DFT results

Calculations on rock-salt NSc (space group Fm-3m) ((111) biaxial strain, ε = +3%) with r²SCAN yield a volume of 12.0 Å3/atom. Experimentally, unstrained NSc (Fm-3m) has a volume of 10.94 Å³/atom (diffraction).